Computed values

According to AM05, Co2MnSn in Fm-3m has a heat of formation of -0.11 eV/atom. In the lab, it shows a formation enthalpy of -62.5 kJ/mol (give or take 0.029, at 298 K, by direct synthesis calorimetry).